r2SCAN+rVV10 predicts that Ag2PtBr6 (R-3) has a density of 6.31 g/cm³, an energy above competing phases of -41 meV/atom and a cohesive energy of 2.78 eV/atom.
G0W0@HSE06 predicts that rock-salt magnesium selenide has a least direct gap by G0W0 from HSE06 of 4.45 eV and an excess of the least direct gap over the band gap by G0W0 from HSE06 of 0.74 eV. Experimentally, MgSe (zinc blende, F-43m) has a band gap of 4.05 eV (300 K).
DFT-r2SCAN predicts that KCuHfTe3 (P21/m) has a computed band gap of 0.26 eV.
DFT-HSE06 predicts that tetragonal indium monotelluride (I4/mcm) has a computed least direct gap of 0.36 eV, a density of 6.08 g/cm³ and an energy above competing phases of 84 meV/atom. In experiments on it, the band gap is 0.22 eV (polycrystal, optical absorption) and the density is 6.29 g/cm³ (298 K).
DFT-r2SCAN gives NaBeAsO4 (Pc) a volume of 12.1 Å³/atom.
DFT-r2SCAN gives MgTiNi2Bi2 (P-4m2) an energy of formation of -0.32 eV/atom.
DFT-HSE06 predicts that CsDyZnTe3 (Cmcm) (remark: 4f levels left out) has a computed band gap of 2.11 eV. Experimentally, it has a band gap of 2.12 eV (approximate value).
DFT-r2SCAN predicts that Fr5Pb2F9 (I4/mmm) has a density of 6.70 g/cm³ and an energy above competing phases of 11 meV/atom.
r2SCAN+rVV10 predicts that HgB2O3 (P-1) has a shear modulus of 28.1 GPa and a Young's modulus of 68.6 GPa.
DFT-PBE predicts that YCo4B (P6/mmm) has an energy of formation of -0.30 eV/atom.
HSE06+D3 gives Bi2AlS4Br (C2/m) a net moment of 0.00 μB/atom.
r2SCAN+rVV10 gives RbNaSe (Pnma) a computed band gap of 2.69 eV.